- lithium hafnium iridium silicide LiHfIrSi in #216: MS2 volume 14 Å³ per atom
- intermetallic Ti3Pd5 in #123, +3% biaxial strain in the (001) plane: MACE-MPA-0 (machine-learned potential) volume 16 Å³ per atom
- K2ClBr in #166: BEEF-vdW volume 36 Å³ per atom
- RbSrCaO6I in R3: HSE06 volume 16 Å³ per atom
- zirconium arsenide Zr2As in #139, at 4 GPa: SOGGA11 volume 19 Å³ per atom
- intermetallic Mo2IrRh in #123: optPBE-vdW volume 15 Å³ per atom
- KNaMgZnP2 in #25: r2SCAN+D3(BJ) volume 21 Å³ per atom
- intermetallic PtNiCuAl3 in #156: MACE-MPA-0 (machine-learned potential) volume 13 Å³ per atom
- zinc orthostannate (Zn2SnO4) in #74: MACE-MPA-0 (machine-learned potential) volume 12 Å³ per atom
- intermetallic HfTi2Hg3 in #123: PBEsol volume 19 Å³ per atom
- half-Heusler yttrium platinum antimonide: LDA volume 23 Å³ per atom [experiment: volume = 23.05 Å³/atom (diffraction)]
- rubidium tin mercury telluride Rb2SnHg2Te4 in #12: HSEsol volume 35 Å³ per atom